Simulation summary

At the hybrid DFT (HSE06) level, In3Al3P5Sb (Pm, No. 6) shows a computed largest eigenvalue gap in the neighborhood of the Fermi level of 0.887 eV and a computed ε(lowest unoccupied) − ε(highest occupied) of 0.887 eV. According to hybrid DFT (HSE06), a Mg dopant on a Ga site (Mg_Ga) in GaAl5As2Sb4 (P3m1, No. 156) (on 1 of 4 sublattice sites) has a computed largest eigenvalue gap in the neighborhood of the Fermi level of 0.587 eV and a computed ε(lowest unoccupied) − ε(highest occupied) of 0.000 eV. According to hybrid DFT (HSE06), a neutral missing Te atom (v_Te) (next to 1 Ag, 2 Ge and 3 La) in LaAgGeTe3 (P21/m, No. 11) (24-site supercell) has a computed largest eigenvalue gap in the neighborhood of the Fermi level of 1.171 eV and a computed ε(lowest unoccupied) − ε(highest occupied) of 1.171 eV. According to PBEsol0, an In dopant on an Al site (In_Al) in SrAl2As2 (R-3m, No. 166) (on 1 of 14 sublattice sites) has a computed largest eigenvalue gap in the neighborhood of the Fermi level of 1.182 eV and a computed ε(lowest unoccupied) − ε(highest occupied) of 1.182 eV. According to hybrid DFT (HSE06), Ag substituting for Cu in YCuSnS3 (Ama2) (1 in 6) has a computed largest eigenvalue gap in the neighborhood of the Fermi level of 2.134 eV and a computed ε(lowest unoccupied) − ε(highest occupied) of 2.134 eV. When undoped MgCu2SiS4 (Pmn21) is measured, the band gap is 3.2 eV (powder, UV/Vis/NIR diffuse reflectance). At the HSEsol level, a Ti dopant on a Si site (Ti_Si) in MgCu2SiS4 (Pmn21, No. 31) (on 1 of 4 sublattice sites) shows a computed largest eigenvalue gap in the neighborhood of the Fermi level of 2.465 eV and a computed ε(lowest unoccupied) − ε(highest occupied) of 2.465 eV. As measured, Cu2CdGeSe4 (I-42m) has a band gap of 1.2 eV (α, stannite type). According to EV93, stannite Cu2CdGeSe4 (I-42m) has a computed largest eigenvalue gap in the neighborhood of the Fermi level of 0.254 eV and a computed ε(lowest unoccupied) − ε(highest occupied) of 0.240 eV. Experiment gives CuGaSe2 (I-42d) a band gap of 1.68 eV (bulk). At the DD-PBE0 level, chalcopyrite CGSe shows a computed largest eigenvalue gap in the neighborhood of the Fermi level of 0.894 eV and a computed ε(lowest unoccupied) − ε(highest occupied) of 0.894 eV. As measured, Bi4Si3O12 (I-43d) has an optical gap of 4.35 eV (single crystal, transmission cut-off wavelength). At the DFT (LDA) level, eulytite (bismuth orthosilicate) shows a computed largest eigenvalue gap in the neighborhood of the Fermi level of 3.955 eV and a computed ε(lowest unoccupied) − ε(highest occupied) of 3.955 eV. At the hybrid DFT (HSE06) level, a neutral Zn-on-Sc antisite (Zn_Sc) (site 3 of 3) in Sc6ZnGeN8 (P-42m, No. 111) (32-site supercell) (remark: doubtful: the k-mesh, or the interpolation on it, may be too coarse) shows a computed largest eigenvalue gap in the neighborhood of the Fermi level of 1.673 eV, a total spin moment per cell of 1 μB and a largest local magnetic moment (spin contribution) of 0.179 μB. At the DFT (r2SCAN) level, a neutral Zn vacancy in Sn2ZnO3 (Pmn21) (24-atom cell) shows a computed largest eigenvalue gap in the neighborhood of the Fermi level of 0.407 eV and a computed ε(lowest unoccupied) − ε(highest occupied) of 0.000 eV. In the lab, undoped Zn2TiO4 (cubic inverse spinel, Fd-3m) shows an optical gap of 3.56 eV (direct Tauc plot, phase assigned within multiphase powder, diffuse reflectance Tauc plot). According to DD-RSH-CAM, Mn substituting for Zn (4-fold site) in Zn2TiO4 (P4322) (1 in 8) has a computed largest eigenvalue gap in the neighborhood of the Fermi level of 5.388 eV, a computed ε(lowest unoccupied) − ε(highest occupied) of 5.388 eV, a total spin moment per cell of 5 μB and a largest local magnetic moment (spin contribution) of 4.383 μB. At the hybrid DFT (HSE06) level, a Sn dopant on a Bi site (Sn_Bi) in β-KP2BiSe6 (on 1 of 4 sublattice sites) shows a computed largest eigenvalue gap in the neighborhood of the Fermi level of 1.833 eV, a computed ε(lowest unoccupied) − ε(highest occupied) of 0.642 eV, a total spin moment per cell of 1 μB and a largest local magnetic moment (spin contribution) of 0.168 μB. According to rev-vdW-DF2, a Te dopant on a Se site (Te_Se) (site 1 of 4) in GeBi4Se7 (P-3m1, No. 164) (on 1 of 21 sublattice sites) has a computed largest eigenvalue gap in the neighborhood of the Fermi level of 0.283 eV and a computed ε(lowest unoccupied) − ε(highest occupied) of 0.283 eV. According to r²SCAN+rVV10, a neutral Sb-on-In antisite (Sb_In) in ordered In0.25Al0.75P0.5Sb0.5 (Cmm2, No. 35) (32-site supercell) has a computed largest eigenvalue gap in the neighborhood of the Fermi level of 0.357 eV and a computed ε(lowest unoccupied) − ε(highest occupied) of 0.357 eV. At the hybrid DFT (HSE06) level, neutral interstitial Cu (Cu_i) in RbMg4Sb3 (P4/mmm, No. 123) (32-site supercell) shows a computed largest eigenvalue gap in the neighborhood of the Fermi level of 0.547 eV and a computed ε(lowest unoccupied) − ε(highest occupied) of 0.000 eV. At the HSEsol level, TiSi2C3 (Cm) shows a computed largest eigenvalue gap in the neighborhood of the Fermi level of 2.349 eV and a computed ε(lowest unoccupied) − ε(highest occupied) of 2.349 eV. At the DD-r²SCANH level, a Sn dopant on a Si site (Sn_Si) in Ag2SiS3 (Cmc21, No. 36) (on 1 of 6 sublattice sites) shows a computed largest eigenvalue gap in the neighborhood of the Fermi level of 2.344 eV and a computed ε(lowest unoccupied) − ε(highest occupied) of 2.344 eV. According to DFT (PBEsol), a Sn dopant on a Pb site (Sn_Pb) in AgPb2ClBr4 (C2/m, No. 12) (on 1 of 6 sublattice sites) has a computed largest eigenvalue gap in the neighborhood of the Fermi level of 1.858 eV and a computed ε(lowest unoccupied) − ε(highest occupied) of 1.858 eV. At the B3PW91 level, an In dopant on a Ga site (In_Ga) (site 3 of 6) in Ga6AlP6As (R3m, No. 160) (on 1 of 18 sublattice sites) shows a computed largest eigenvalue gap in the neighborhood of the Fermi level of 2.456 eV and a computed ε(lowest unoccupied) − ε(highest occupied) of 2.456 eV. According to HSEsol, ordered In0.8Al0.2P0.4As0.6 (Cm, No. 8) has a computed largest eigenvalue gap in the neighborhood of the Fermi level of 0.837 eV and a computed ε(lowest unoccupied) − ε(highest occupied) of 0.837 eV. According to hybrid DFT (HSE06), a P dopant on a Se site (P_Se) (site 2 of 2) in ordered CdS0.5Se0.5 (P-1, No. 2) (on 1 of 9 sublattice sites) has a computed largest eigenvalue gap in the neighborhood of the Fermi level of 0.815 eV and a computed ε(lowest unoccupied) − ε(highest occupied) of 0.000 eV. In experiments on InGaS3 (P61), the band gap is 2.73 eV (imaging spectroscopic ellipsometry). At the PBEsol+D3(BJ) level, InGaS3 (P61, No. 169) shows a computed largest eigenvalue gap in the neighborhood of the Fermi level of 2.158 eV and a computed ε(lowest unoccupied) − ε(highest occupied) of 2.158 eV. At the DFT (PBEsol) level, a neutral missing O atom (v_O) (site 1 of 5) in CoBiAsO5 (P-1, No. 2) (32-site supercell) (remark: doubtful: the cell isn't fully relaxed) shows a computed largest eigenvalue gap in the neighborhood of the Fermi level of 0.369 eV and a computed ε(lowest unoccupied) − ε(highest occupied) of 0.142 eV. At the GW (G0W0 from r²SCAN) level, a neutral In vacancy (site 2 of 2) in MgIn2GeO6 (R3) (40-atom cell) shows a computed largest eigenvalue gap in the neighborhood of the Fermi level of 2.193 eV and a computed ε(lowest unoccupied) − ε(highest occupied) of 0.824 eV. Experimentally, In0.2Ga0.8As (alloy, F-43m) has a band gap of 1.13 eV (film, 300 K, direct; epitaxial single crystal on (100) GaAs, n = 1e17-1e18 cm-3, electroreflectance). According to hybrid DFT (HSE06), a Se dopant on an As site (Se_As) (site 4 of 5) in ordered In0.2Ga0.8As (Cm, No. 8) (on 1 of 15 sublattice sites) has a computed largest eigenvalue gap in the neighborhood of the Fermi level of 0.849 eV and a computed ε(lowest unoccupied) − ε(highest occupied) of 0.000 eV. In experiments on GaAs (phase not stated), the band gap is 1.43 eV (low-temperature grown). At the DFT (PBEsol) level, gallium monoarsenide (P42/mnm, No. 136) shows a computed largest eigenvalue gap in the neighborhood of the Fermi level of 0.486 eV and a computed ε(lowest unoccupied) − ε(highest occupied) of 0.486 eV. At the AM05 level, a N dopant on an O site (N_O) (4-fold site) in ordered Zr0.75Ti0.25O2 (P-43m, No. 215) (dopant: N, 12.5%) shows a computed largest eigenvalue gap in the neighborhood of the Fermi level of 2.699 eV and a computed ε(lowest unoccupied) − ε(highest occupied) of 0.000 eV. According to HSE06+D3(BJ), a neutral missing F atom (v_F) in AsOF (Pna21, No. 33) (24-site supercell) (remark: doubtful) has a computed largest eigenvalue gap in the neighborhood of the Fermi level of 2.435 eV. Experimentally, undoped YTaO4 (C2/c) has an optical gap of 5.0 eV (single crystal, absorption edge from Tauc plots of polarized transmittance). According to DD-RSH-CAM, a Cd dopant on a Ta site (Cd_Ta) in M-yttrium orthotantalate (on 1 of 4 sublattice sites) has a computed largest eigenvalue gap in the neighborhood of the Fermi level of 2.422 eV, a computed ε(lowest unoccupied) − ε(highest occupied) of 1.148 eV, a total spin moment per cell of 3 μB and a largest local magnetic moment (spin contribution) of 0.768 μB. According to DFT (r2SCAN), Al5As3Se3 (Pm) has a computed largest eigenvalue gap in the neighborhood of the Fermi level of 1.655 eV and a computed ε(lowest unoccupied) − ε(highest occupied) of 1.655 eV. At the hybrid DFT (HSE06) level, an Ir dopant on a Si site (Ir_Si) in thortveitite (scandium pyrosilicate) (on 1 of 8 sublattice sites) shows a computed largest eigenvalue gap in the neighborhood of the Fermi level of 2.516 eV, a computed ε(lowest unoccupied) − ε(highest occupied) of 2.516 eV, a total spin moment per cell of 1 μB and a largest local magnetic moment (spin contribution) of 0.486 μB.